compound	space group	system	theory	remark	result	experiment
MgTe	-	(10-10)-oriented film, ≈7-Å-thick layer	PBEsol+D4	-	valence band maximum below the vacuum level 5.71 eV	-
Zn2SeTe	R3m	neutral Te vacancy, 28-atom cell	hybrid DFT (HSE06)	-	theoretical largest energy gap near the Fermi level 2.131 eV; theoretical electronic gap between occupied and empty levels 2.131 eV	undoped ZnSe0.5Te0.5 (alloy, F-43m): band gap = 2.3 eV
alpha-TiPt	-	Co incorporated on the Pt sublattice, 1 of 16 replaced	DFT (r2SCAN)	doubtful: it includes the strain energy of another functional's geometry	substitution energy 1.70 eV	-
LaOI	No. 129	two-dimensional (2D) nanosheet, 2L	DFT-LDA	-	cleavage energy 0.16 J m⁻²	-
Ni2MnIn	No. 225	-	DFT (PBE)	-	net spin moment 1.03 μB per atom	net moment = 1.1 μB/atom
ordered Hf0.25Zr0.75O2	No. 25	neutral interstitial Li, 24 atoms per supercell, pure elements as reference	DFT (PBE)	doubtful: it includes the strain energy of another functional's geometry	energy of formation 2.08 eV	-
B4 MgO	-	In incorporated on the Mg sublattice, 1 of 18 replaced	DFT (PBEsol)	-	substitution energy 3.92 eV	-
HgInGaTe4	I-4	-	AM05	-	conduction-band effective mass 0.07 m_0	-
GeBi4Te7	No. 164	neutral Te vacancy defect (site 4 of 4), 36 atoms per supercell, pure elements as reference	r2SCAN+rVV10	doubtful	energy of formation 2.13 eV	-
SnPtTe4	No. 12	-	PET-OMat-S (machine-learned potential)	doubtful: it relaxed to a cell whose proportions differ from the given one's by over 8%	volume 30.2 A^3/atom	-
ZnF2	Pbcn	neutral Zn vacancy, 24-atom cell	DFT (r2SCAN)	-	net spin magnetisation per cell 2 Bohr magnetons; maximum site-projected spin moment 0.144 Bohr magnetons	-
ordered CdS0.25Se0.25Te0.5	No. 160	Ag incorporated on the Cd sublattice (next to 3 Se and 1 Te), 1 of 16 replaced	DFT (r2SCAN)	-	a-axis length 4.414 angstrom; unit-cell parameter c 43.83 angstrom; mean dopant-site bond length (CN = 4) 2.677 angstrom; ΔV_atom/V_atom -0.717 %	-
SnPt2SSe5	No. 8	two-dimensional (2D) nanosheet, 1L	PBE+D3(BJ)	-	nearest-neighbor distance averaged over all atoms 2.501 angstrom; out-of-plane distance between the outermost atoms 3.057 angstrom; a-axis length 3.715 angstrom; unit cell dimension b 19.20 angstrom	-
HfWN2 (11-20)	No. 187	7.4 Å thick film	DFT (PBE)	-	nearest-neighbor distance averaged over all atoms 2.123 angstrom; slab thickness between the outermost nuclei 6.057 angstrom; closest atom–atom distance 2.008 angstrom	-
ordered Si0.5Ge0.5O2	No. 65	neutral O vacancy defect (next to 1 Ge and 2 Si), 24 atoms per supercell, pure elements as reference	DFT (PBE)	-	energy of formation 4.36 eV	-
LuScB2S6	No. 148	Y incorporated on the Lu sublattice, 1 of 4 replaced	DFT (r2SCAN)	-	theoretical largest energy gap near the Fermi level 2.002 eV; theoretical electronic gap between occupied and empty levels 2.002 eV	-
LiAg3C2O6	No. 1	-	SevenNet-0 (machine-learned potential)	-	Debye temperature from elastic wave velocities 199.8 K	-
1T-SnSe2	-	-	HSEsol	-	theoretical E_gap 0.93 eV	band gap = 1.05 eV (approximate value)
HfZr3CN3	No. 38	neutral N interstitial, 32 atoms/cell	DFT (PBE)	-	average DOS within approximately ±0.4 eV of the Fermi level 0.254 states/eV per atom	-
LiFeAs	-	(100)-oriented film, approximately 8 Å thick, with Na on the outermost Li sites	DFT (PBE)	-	average DOS within approximately ±0.2 eV of the Fermi level 0.529 states/eV per atom; spin polarization near the Fermi level -24.57 %; maximum site-projected spin moment 1.943 Bohr magnetons	-
ordered Zr0.75Ti0.25CoSb	No. 215	-	DFT (PBEsol)	-	conduction-band effective mass 1.77 m_0	-
ordered Cd0.75Hg0.25Se0.25S0.75	No. 6	-	PBE+D3	-	harmonic mean of the directional hole effective masses 0.181 m_0	-
VTaNbC3	Imm2	-	PET-OMat-S (machine-learned potential)	-	Hill shear modulus 173.0 GPa; Hill-averaged Young's modulus 432.0 GPa	-
ordered Ba0.5Sr0.5Zr0.5Ti0.5O3	No. 84	-	DFT (PBEsol)	-	a-axis length 5.705 angstrom; unit-cell parameter c 8.088 angstrom	-
Sr4Hf4Pb4BiAs	No. 1	-	PW91	-	average DOS within approximately ±0.4 eV of the Fermi level 0.651 states/eV per atom	-
FeB-type TiSi	Pnma	neutral Ti vacancy, 32-atom cell, Ti-rich	DFT (PBE)	doubtful: it includes the strain energy of another functional's geometry	energy of formation 3.21 eV	-
RuB2	No. 59	neutral B vacancy defect, 24-atom host supercell, Ru-rich regime	DFT-LDA	doubtful: it includes the strain energy of another functional's geometry	energy of formation 1.03 eV	-
ordered InTe0.25Se0.25S0.5	No. 6	-	r2SCAN+D4	-	harmonic mean of the directional hole effective masses 0.279 m_0	-
NiPt (10-10)	No. 166	6.3 Å thick film	DFT (PBE)	-	nearest-neighbor distance averaged over all atoms 2.507 angstrom; slab thickness between the outermost nuclei 4.872 angstrom; closest atom–atom distance 2.439 angstrom	-
Pt2Ni2GeSi	P3m1	-	DFT (PBEsol)	-	ΔH_f -0.45 eV/atom	-
MoSi3C4	No. 156	neutral interstitial Cu, 32 atoms per supercell, pure elements as reference	PW91	doubtful: it includes the strain energy of another functional's geometry	energy of formation 3.10 eV	-
GeSi9	Cm	-	DFT (PBE)	doubtful: the k-points may have missed a band edge, or a crossing of bands	theoretical largest energy gap near the Fermi level 0.709 eV; theoretical electronic gap between occupied and empty levels 0.709 eV	-